Simulation summary

Crystal  Space group  Case  Functional  Remark  Result  experimental value
Mn4FeNi5  P4/mmm  (110) surface, 7.7 Å film  HSE  -  density of states within about 0.2 eV of the Fermi level 0.158 states/eV per atom; spin polarisation near the Fermi level 33.31 %; largest spin moment on one atom 4.292 μB  -
hexagonal Mg<sub>14</sub>SiSb  P-6m2, #187  neutral O interstitial defect, vs. pure elements, 32 atoms/cell  SevenNet-0 (machine-learned potential)  -  formation energy -4.42 eV  -
fluorite neptunium(IV) oxide  -  -  B3PW91  -  calculated widest gap near the Fermi level 2.563 eV; calculated gap between filled and empty levels 2.563 eV; largest spin moment on one atom 3.018 μB  NpO2 (Fm-3m): band gap 2.85 eV (film, 295 K, optical absorption)
beta-Cu<sub>4</sub>Ti  -  -  r²SCAN  -  density of states within about 0.4 eV of the Fermi level 0.394 states/eV per atom  -
monoclinic Sn<sub>3</sub>Ge<sub>4</sub>  Cm, #8  -  rev-vdW-DF2  -  calculated gap between filled and empty levels 0.000 eV  -
orthorhombic Mn<sub>2</sub>LaSiN(100)  Cmcm, #63  d<sub>slab</sub> = 5.7 Å  PET-OMat-S (machine-learned potential)  not the ground state  surface energy 1.54 J/m2  -
triclinic Zn<sub>5</sub>Cd<sub>2</sub>Te<sub>7</sub>  P1, #1  Hg dopant on a Zn site (site 2 of 5), substituted fraction x = 1/10  LMBJ  -  calculated widest gap near the Fermi level 1.841 eV; calculated gap between filled and empty levels 1.841 eV  -
tetragonal AgNiPt<sub>2</sub>(110)  P4/mmm, #123  d<sub>slab</sub> = 3.9 Å  GGA-PBEsol  -  density of states within about 0.2 eV of the Fermi level 1.548 states/eV per atom; spin polarisation near the Fermi level -45.96 %; largest spin moment on one atom 0.808 μB  -
rhombohedral Co<sub>12</sub>LaB<sub>6</sub>  R-3m, #166  -  PBEsol+DMFT  -  largest lasting moment of a d shell in the paramagnet 0.381 μB; largest instantaneous moment of a d shell 1.488 μB  -
monoclinic ordered Hg<sub>0.4</sub>Zn<sub>0.6</sub>Se  Cm, #8  neutral Zn antisite on the Hg site, supercell of 30 atoms  B3LYP+SOC  -  calculated widest gap near the Fermi level 1.354 eV; calculated gap between filled and empty levels 1.354 eV  -
Al4As3Sb  I-42m  Sn substituting for Sb, 1 in 4  GGA-PBEsol  -  substitution energy 1.29 eV  -
tetragonal ZnIrMg<sub>6</sub>  I4/mmm, #139  Pt dopant on an Ir site, 11.1% Pt doping  r²SCAN  -  lattice constant a 4.536 Å; lattice constant c 14.59 Å; mean distance from the doped site to its 8 nearest neighbours 2.739 Å; change in volume per atom 0.328 %  -
tetragonal Al<sub>3</sub>Rh<sub>2</sub>Mn(110)  P4/mmm, #123  d<sub>slab</sub> = 8.3 Å  GGA-PBEsol  -  mean distance to the nearest neighbour 2.516 Å; distance between the film's outermost nuclei 6.494 Å; shortest distance between two atoms 2.498 Å  -
orthorhombic In<sub>5</sub>Sc<sub>3</sub>  Cmmm, #65  -  SCAN+rVV10  -  density of states within about 0.4 eV of the Fermi level 0.576 states/eV per atom  -
half-Heusler BiNiSc  -  -  GGA-PBEsol  -  calculated band gap 0.19 eV  -
Ca4GeS5  -  (100) film, about 9 Å thick (on the ordered crystal's own axes), with Zn for the outermost Ca  TM  -  electron affinity 3.19 eV  -